Calculated properties

We ran r2SCAN+SOC on Mo$_5$WNb$_4$ [No. 123] (remark: doubtful: it includes the strain energy of another functional's geometry) and found that its formation energy is -0.11 eV per atom.

We ran AM05 on In5GeS4 [I4/m] (remark: doubtful: it includes the strain energy of another functional's geometry) and found that its formation energy is -0.40 eV per atom.

When NbTaBi$_2$O$_8$ [No. 3] is calculated with r2SCAN meta-GGA, the formation energy is -2.38 eV per atom.

We ran SOGGA on LuNi [Pnma] (remark: doubtful: it includes the strain energy of another functional's geometry) and found that its formation energy is -0.44 eV per atom. When it is measured, the formation enthalpy is -95 kJ/mol (give or take 0.023, by high-temperature direct synthesis calorimetry).

When NbNi4Al5 [P4/mmm] is calculated with r2SCAN meta-GGA, the formation energy is -0.62 eV per atom.

We ran HSE06 hybrid DFT on VPt12Zn3 [P4/mmm] (remark: doubtful: it includes the strain energy of another functional's geometry) and found that its formation energy is -0.50 eV per atom.

When ZnCu$_2$Cl$_4$ [No. 121] is calculated with HSE06 hybrid DFT, the formation energy is -0.92 eV per atom.

We ran r2SCAN+rVV10 on CoZn$_3$F$_8$ [No. 12] (remark: doubtful: it includes the strain energy of another functional's geometry) and found that its formation energy is -2.54 eV per atom.

We ran DFT (PBEsol) on Ni$_2$PtFe$_3$ [No. 65] and found that its formation energy is -0.11 eV per atom.

We ran DFT (PBEsol) on Cd$_2$SiGeO$_6$ [No. 146] and found that its formation energy is -1.81 eV per atom.

When ZrTiSiGe [Pm] is calculated with HSE06 hybrid DFT (remark: doubtful: it includes the strain energy of another functional's geometry), the formation energy is -0.81 eV per atom.

When a nanosheet of TiP$_2$S$_6$ [No. 146] (1 layer) is calculated with PET-MAD-S 1.6+D3(BJ) (machine-learned potential), the formation energy is -0.70 eV per atom.

We ran r2SCAN+D3(BJ)-ATM on Zn$_2$SrCs$_2$S$_4$ [No. 12] and found that its formation energy is -1.54 eV per atom.

We ran DFT-LDA on Mg3MoN4 [C2/m] (remark: doubtful: it includes the strain energy of another functional's geometry) and found that its formation energy is -1.08 eV per atom.

When Zn$_3$Hg$_2$Se$_2$STe$_2$ [No. 8] is calculated with HSE06 hybrid DFT, the formation energy is -0.55 eV per atom.

When Na$_5$H$_4$F [No. 12] is calculated with MS-B86bl (remark: doubtful: it includes the strain energy of another functional's geometry), the formation energy is -0.68 eV per atom.